formula & space group & system & lab value & theory & remark & result \\
\hline
Ag$_{6}$SiSb & Pmm2, orthorhombic & - & - & PBEsol & - & average DOS within approximately ±0.2 eV of the Fermi level 0.246 states/eV per atom \\
Cs2PtCl6 & Fm-3m & +1.5% [001] uniaxial strain & unstrained Cs2PtCl6 (Fm-3m): density 4.197 g/cm³ & PBE & - & density 3.739 g/cm^3; ⟨d$_{NN}$⟩ 2.663 Å; minimum distance from Pt to its nearest neighbors 2.353 Å; d$_{max}$ from Pt to its first coordination shell 2.353 Å; average lateral strain -0.425 % \\
SrHF & F$\bar{4}$3m, cubic & - & - & HSE06@PBE & - & calculated band gap 5.9 eV \\
La$_{2}$TiRuO$_{6}$ & P4/mmm, tetragonal & at 2 GPa & - & r2SCAN & - & calculated band gap 0.0 eV \\
BaZrAl8 & C2/m & - & - & PBEsol & - & E$_{form}$ -0.1 eV atom⁻¹ \\
SnSiO$_{4}$ & P2$_{1}$, monoclinic & at 7.5 GPa & - & rigid-ion Morse (force field) & - & volume per atom 11 Å³ per atom \\
Hf2TaC3 & Immm & - & - & PET-OMAD-S (machine-learned potential) & - & Voigt–Reuss–Hill shear modulus 172.5 GPa; Young's modulus (Voigt–Reuss–Hill average) 422.9 GPa; ν (Hill average) 0.226; polycrystalline longitudinal sound velocity 5.997 km/s; transverse sound velocity v$_{t}$ of the polycrystalline aggregate 3.568 km/s; Θ$_{D}$ (elastic) 517.7 K \\
Ta$_{3}$NbC$_{4}$ & Pmmm, orthorhombic & -0.75% uniaxial strain along [001] & - & PET-MAD-S 1.6 (machine-learned potential) & - & volume per atom 11 Å³ per atom \\
PdPtGeSi & Pm, monoclinic & at 10 GPa & - & PBE & - & length of lattice vector a 5.614 Å; cell length b 3.541 Å; c-axis length 6.068 Å; density 11.07 g/cm^3; ⟨d$_{NN}$⟩ 2.442 Å; minimum distance from Pt to its nearest neighbors 2.411 Å \\
beta-Si$_{3}$N$_{4}$ & - & +3% uniaxial strain along [11-20], other dimensions held & unstrained Si3N4 (cubic spinel, Fd-3m): band gap 4.8 eV (powder, soft X-ray absorption and emission spectroscopy) & PBE0@PBE & - & calculated direct gap E$_{g}$,dir 6.610 eV \\
NbWS$_{2}$Se$_{2}$ & P$\bar{6}$m2, hexagonal & +3% uniaxial strain along [11-20] & - & PBE+D3(BJ) & - & average DOS within approximately ±0.2 eV of the Fermi level 0.467 states/eV per atom; E(ε) − E(0) 8.121 meV per atom; stress along the uniaxial loading direction (positive for tension) 4.604 GPa \\
hexagonal close-packed Y & - & at 4.5 GPa & Y (P63/mmc) at ambient pressure: volume 33.01 Å³/atom (diffraction) & PBEsol & - & volume per atom 28 Å³ per atom \\
Zr6AlSb & C2/m & +1% biaxial strain in the (001) plane & - & SevenNet-l3i5 (machine-learned potential) & - & E(ε) − E(0) 1.030 meV per atom; mean biaxial stress (tension positive) 0.755 GPa \\
InGa$_{2}$AlP$_{4}$ & Amm2, orthorhombic & -3% biaxial strain in the (100) plane & - & GFN1-xTB (tight binding) & - & E(ε) − E(0) 17.95 meV per atom; mean biaxial stress (tension positive) -4.267 GPa \\
GeSc$_{2}$Te$_{4}$ & Cmme, orthorhombic & - & - & PBE0 & doubtful: it includes the strain energy of another functional's geometry & total-energy difference E − E(ordered I$\bar{4}$m2) 12.09 meV per atom \\
AgGaSeTe & Cc, monoclinic & +1.2% biaxial strain in the (001) plane & - & PBEsol & doubtful: the gap is so narrow that the bands may be inverted & hole effective mass (harmonic mean over directions) 0.068 m0 \\
MgW & Cmmm, orthorhombic & - & - & PBEsol & - & average DOS within approximately ±0.2 eV of the Fermi level 0.554 states/eV per atom; Fermi-surface average of v$_{F}$ 5.075 10⁵ m/s \\
tungsten titanium molybdenum sulfide (WTiMo2S8) & Pmm2 & - & - & optB88-vdW & - & E$_{form}$ -1.2 eV atom⁻¹ \\
WTaS3Te & P3m1 & - & - & LDA & doubtful: it includes the strain energy of another functional's geometry & E$_{form}$ -0.9 eV atom⁻¹ \\
bcc Fe & Im$\bar{3}$m, cubic & -1.2% uniaxial strain along [001] & - & EAM (force field) & - & E(ε) − E(0) 0.689 meV per atom; stress along the uniaxial loading direction (positive for tension) -1.545 GPa \\
CsRbO & F$\bar{4}$3m, cubic & -1.5% biaxial strain in the (001) plane & - & PBEsol & - & static ε$_{r}$ 12 \\
PtNiGeSi & P2$_{1}$, monoclinic & +2% biaxial strain in the (100) plane & - & PET-OMat-S (machine-learned potential) & - & volume per atom 15 Å³ per atom \\
LaYO$_{3}$ & P3m1, trigonal & at 20 GPa & - & PBEsol & - & calculated direct gap E$_{g}$,dir 4.283 eV \\
Ba$_{2}$Ag$_{2}$PAs & P$\bar{6}$m2, hexagonal & - & - & PBE+D3 & - & lowest zone-center optical phonon frequency (negative if imaginary) 64.09 cm^-1 \\
La$_{2}$Ag$_{2}$V$_{3}$O$_{10}$ & I4/mmm, tetragonal & - & - & PBE+U & - & maximum site-projected spin moment 1.020 μB \\
Ge$_{2}$PBr & - & isolated sheet, -2.4% biaxial strain in its plane & - & PET-OMAD-S (machine-learned potential) & - & E(ε) − E(0) 7.252 meV per atom; average in-plane stress (tensile positive) -2.434 N/m \\
NbMo$_{5}$N$_{6}$ & C2/m, monoclinic & -3% uniaxial strain along [001] & - & r2SCAN & - & average DOS within approximately ±0.4 eV of the Fermi level 0.422 states/eV per atom; E(ε) − E(0) 19.75 meV per atom; stress along the uniaxial loading direction (positive for tension) -20.93 GPa \\
BaCaTi2O6 & P4/mmm & - & - & GLLB-SC & doubtful & hole effective mass (harmonic mean over directions) 1.366 m0 \\
HfWNi$_{2}$ & Pmmm, orthorhombic & - & - & SevenNet-l3i5 (machine-learned potential) & doubtful: it relaxed to a cell whose proportions differ from the given one's by over 8% & lowest zone-center optical phonon frequency (negative if imaginary) 52.50 cm^-1 \\
PtCoNi$_{6}$ & R$\bar{3}$m, rhombohedral & - & - & PET-OMat-S (machine-learned potential) & - & lowest zone-center optical phonon frequency (negative if imaginary) 57.51 cm^-1 \\
InSn & Cmme, orthorhombic & - & - & PBE & - & average DOS within approximately ±0.2 eV of the Fermi level 0.471 states/eV per atom; Fermi-surface average of v$_{F}$ 10.10 10⁵ m/s \\
MnTe$_{2}$ & Pa$\bar{3}$, cubic & - & - & PET-OMat-S (machine-learned potential) & - & Voigt–Reuss–Hill shear modulus 50.74 GPa; Young's modulus (Voigt–Reuss–Hill average) 120.1 GPa; elastic stiffness c11 154.0 GPa; elastic stiffness c12 17.93 GPa; elastic stiffness c44 41.63 GPa; ν (Hill average) 0.184 \\